Computed values

CsTlBa2V2O8 (space group P3); r²SCAN; density 5.14 g/cm³; energy above competing phases 75 meV/atom; cohesive energy 5.43 eV/atom
LaMnAsO6 (space group P312); r²SCAN; bulk modulus 165 GPa
Ca3CdO4 (space group #139); r²SCAN; volume 13.6 Å³ per atom
InAlP2 (space group #33); HSEsol; theoretical least direct gap 2.44 eV; theoretical band gap with spin-orbit coupling 2.42 eV; density 3.77 g/cm³; energy above competing phases 2 meV/atom [experimental value: Al0.5In0.5P (alloy, F-43m): smallest direct gap = 2.69 eV (film, 5 K); In0.5Al0.5P (zincblende random alloy, F-43m): smallest direct gap = 2.6 eV (film, low-temperature optical absorption)]
TlBF4 (space group Pnma); r²SCAN+rVV10; density 5.47 g/cm³; energy above competing phases -154 meV/atom; cohesive energy 4.88 eV/atom
CuBO2 (space group I-4m2), temperature: 300, mass of: B, mass: 27.0; Boltzmann equation in r²SCAN, with B's mass set to 27; share of the lattice thermal conductivity that is tunnelling between modes at 300 K by the Boltzmann equation in r2SCAN, with one element's mass changed 0.36 %; share of the heat-carrying phonons' scattering that is by four-phonon collisions at 300 K by the Boltzmann equation in r2SCAN, with one element's mass changed 12.7 %; free path beyond which half of the heat is carried at 300 K by the Boltzmann equation in r2SCAN, with one element's mass changed 59.5 nm; lattice thermal conductivity along a at 300 K by the Boltzmann equation in r2SCAN, with one element's mass changed 97.84 W/(m K); lattice thermal conductivity along b at 300 K by the Boltzmann equation in r2SCAN, with one element's mass changed 97.84 W/(m K); lattice thermal conductivity along c at 300 K by the Boltzmann equation in r2SCAN, with one element's mass changed 58.73 W/(m K)
GaSi4C4N (space group #160); r²SCAN; formation energy -0.37 eV per atom
RbTe2O6 (space group #166); r²SCAN; shear modulus 72 GPa; Young's modulus 178 GPa
TmRe2 (space group #194); r²SCAN; density 16.56 g/cm³; energy above competing phases -236 meV/atom; states at Fermi level 0.66 per eV per atom
Ga2SnSe3 (space group P63mc); r²SCAN+rVV10; formation energy -0.57 eV per atom
CrTiO3 (space group #5); r²SCAN+U; density 4.77 g/cm³; energy above competing phases 32 meV/atom
Li2Zr2N3 (space group #166); r²SCAN+rVV10; density 5.34 g/cm³; energy above competing phases 16 meV/atom; cohesive energy 5.76 eV/atom; states at Fermi level 0.17 per eV per atom
ZnGeTeO6 (space group #102), temperature: 300; r²SCAN; lattice thermal conductivity in its best direction at 300 K by the Boltzmann equation in r2SCAN 16.48 W/(m K); mean lattice thermal conductivity with one isotope of each element at 300 K by the Boltzmann equation in r2SCAN 15.99 W/(m K); share of the heat-carrying phonons' scattering that is by four-phonon collisions at 300 K by the Boltzmann equation in r2SCAN 5.0 %; free path beyond which half of the heat is carried at 300 K by the Boltzmann equation in r2SCAN 72.8 nm; lattice thermal conductivity along a at 300 K by the Boltzmann equation in r2SCAN 15.04 W/(m K); lattice thermal conductivity along b at 300 K by the Boltzmann equation in r2SCAN 15.04 W/(m K)
Zn4Sn2SeS3Cl8 (space group #13); r²SCAN+rVV10; density 3.56 g/cm³; energy above competing phases 39 meV/atom; cohesive energy 3.08 eV/atom
TiTa3O6 (space group R-3); r²SCAN+U; density 8.75 g/cm³; energy above competing phases 10 meV/atom
Sc7MoN8 (space group #65); GGA-PBEsol; formation energy -1.90 eV per atom
Pr2TaNbO8 (space group #5); r²SCAN, at 300 K with vibrations; volume at 300 K with vibrations by r2SCAN 13.80 Å³ per atom
K3IrB (space group #129); r²SCAN; density 2.57 g/cm³; energy above competing phases 33 meV/atom; cohesive energy 3.31 eV/atom; states at Fermi level 0.46 per eV per atom
Sn5P12S5 (space group Pm); r²SCAN+rVV10, at 0 K, by one route; spontaneous polarisation 34.0 μC/cm²
HfTi2O6 (space group #60); HSE; electronic permittivity 5.15; lowest optical vibration at Γ 66 cm⁻¹; highest vibration at Γ, with the longitudinal shift 846 cm⁻¹
B2 PdCu (space group Pm-3m), (100) surface; r²SCAN; surface energy 1.90 J/m²
LiGe2Br5 (space group #44); r²SCAN+rVV10; density 4.13 g/cm³; energy above competing phases 13 meV/atom; cohesive energy 2.97 eV/atom
KBaInTe2 (space group #160); r²SCAN; volume 42.7 Å³ per atom
RbKAuSb (space group Pmmn); an independent-particle absorption spectrum (r²SCAN+rVV10, shifted to HSE06's gap); theoretical height of the onset of absorption above the band gap 0.37 eV; birefringence at 589 nm 1.222; refractive index at 589 nm 3.53